{"compound": "NbMoTiVSi4", "space_group": "Pmm2, #25", "method": "PBEsol+SOC", "density of states within about 0.2 eV of the Fermi level [states/eV per atom]": 0.548}
{"compound": "stannite CZTS", "method": "PET-OMAD-S (machine-learned potential)", "energy of formation [eV/atom]": -0.5, "expt.": "Cu2ZnSnS4 (I-4): formation enthalpy -467.6 kJ/mol"}
{"compound": "HfPtS2Se2", "space_group": "P2/m", "system": "+3.38% shear strain between [001] and [010]", "method": "HSE03", "calculated band gap [eV]": 0.8}
{"compound": "Cd2HgSe3", "space_group": "I-4m2, #119", "method": "GGA-PBEsol", "density [g/cm³]": 6.461, "mean distance to the nearest neighbour [Å]": 2.636, "lattice constant a [Å]": 4.324, "lattice constant c [Å]": 18.21, "mean distance from the Se site to its 4 nearest neighbours [Å]": 2.641}
{"compound": "NaReS4", "space_group": "I41/amd", "method": "GGA-PBE", "density [g/cm³]": 3.204, "mean distance to the nearest neighbour [Å]": 2.285, "lattice constant a [Å]": 6.944, "lattice constant c [Å]": 14.51, "mean distance from the Na site to its 4 nearest neighbours [Å]": 2.945}
{"compound": "molybdenum diselenide (MoSe2)", "system": "2D form", "method": "HSE03", "calculated band gap [eV]": 0.0}
{"compound": "ordered Al0.5Ga0.5N", "space_group": "P3m1, #156", "method": "LDA", "energy of formation [eV/atom]": -1.3}
{"compound": "NbTiMo2Si8", "space_group": "Pm, #6", "method": "PET-OMAD-S (machine-learned potential)", "bulk modulus [GPa]": 162}
{"compound": "ordered MoSe0.5S1.5", "system": "2D form", "method": "GFN1-xTB (tight binding)", "hole mass (harmonic mean over directions) [m_e]": 1.312}
{"compound": "ordered Cr2S1.5Se1.5", "space_group": "R3, #146", "system": "+1.6% axial strain in the [0001] direction", "method": "GGA-PBEsol", "volume [Å³/atom]": 17}
{"compound": "LiMgPdAu", "space_group": "F-43m, #216", "method": "GGA-PBE", "energy of formation [eV/atom]": -0.5}
{"compound": "cesium hexafluorosilicate (Cs2SiF6)", "space_group": "Fm-3m, #225", "system": "using the Cs2GeF6 cell parameters", "method": "GGA-PBEsol", "static permittivity": 6}
{"compound": "2H-silicon carbide", "system": "biaxial ε_∥ = +1%, (0001) plane", "method": "Tersoff (force field)", "energy relative to the unstrained cell [meV/atom]": 3.758, "mean in-plane stress, positive in tension [GPa]": 5.705}
{"compound": "La2ScFeO6", "space_group": "P4/mmm, #123", "method": "GGA-PBE", "remark": "doubtful", "largest spin moment on one atom [μB]": 2.176}
{"compound": "Sc3NbN4", "space_group": "Pm-3m, #221", "method": "GGA-PBE", "lowest optical phonon at the zone centre (negative if imaginary) [cm⁻¹]": 219.1}
{"compound": "WTeO6", "space_group": "P4/mmm, #123", "method": "GGA-PBEsol", "calculated band gap [eV]": 0.0}
{"compound": "Mg4CoCu", "space_group": "P6222", "method": "GGA-PBE", "lattice constant a [Å]": 5.243, "lattice constant c [Å]": 13.37}
{"compound": "ordered Mg0.5Zn0.5Al2O4", "space_group": "F-43m, #216", "method": "MACE-MPA-0+D3(BJ) (machine-learned potential)", "volume [Å³/atom]": 10}
{"compound": "AsF4I", "space_group": "P4/nmm, #129", "method": "PBE+D3(BJ)", "volume [Å³/atom]": 21}
{"compound": "ordered Si0.5Ge0.25Sn0.25", "space_group": "P-4m2, #115", "system": "biaxial ε_∥ = -2%, (001) plane", "method": "LDA", "lowest optical phonon at the zone centre (negative if imaginary) [cm⁻¹]": 69.25}
{"compound": "Ga5AsSb4", "space_group": "Imm2", "method": "SevenNet-0+D3(BJ) (machine-learned potential)", "volume [Å³/atom]": 27}
{"compound": "sphalerite (zinc sulfide)", "system": "+3.6% shear deformation between [001] and [110]", "method": "HSE06@PBE", "calculated smallest direct gap [eV]": 3.280, "expt.": "unstrained ZnS (zincblende, F-43m): band gap 3.68 eV (300 K)"}
{"compound": "MgNi5O8", "space_group": "F-43m", "method": "PBE+U", "lattice constant a [Å]": 8.306}
{"compound": "Sr2CuCl4I2", "space_group": "I4/mmm, #139", "system": "at p = 4.5 GPa", "method": "r²SCAN", "calculated band gap [eV]": 0.0}